Computed values

Within RPBE+U, rhodochrosite (manganese carbonate) [R-3c] (remark: not the ground state) is found to have a cell volume per atom of 11 Å³ per atom. Experiment gives it a volume of 10.32 Å³/atom (diffraction).